Simulation summary

Q: What does r²SCANh give for CaZnOS (P63mc)?
A: The E_form is -2.1 eV per atom.

Task: estimate the DFT-r2SCAN result for BaBi₂Zn (I4/mmm, no. 139).
Answer: volumetric mass density 7.95 g/cm3, decomposition energy ΔEd (compound minus competing phases) -2 meV per atom, cohesive energy 2.63 eV per atom and total density of states (TDOS) at EF 0.15 per eV per atom
In the lab, BaBi2Zn (I4/mmm) shows a density of 7.98 g/cm³ (SrZnBi2 type, single crystal, X-ray density, X-ray diffraction).

Task: estimate the DFT-r2SCAN result for GaNbTc₂ (Fm-3m, no. 225) (remark: the magnetic order is undecided).
Answer: total magnetic moment per atom 0.2 Bohr magnetons per atom

Task: estimate the DFT-PBE result for α-cristobalite GeO₂.
Answer: cell volume per atom 16 Å3/atom
Experiment gives GeO2 (P42/mnm) a volume of 9.22 Å³/atom (diffraction).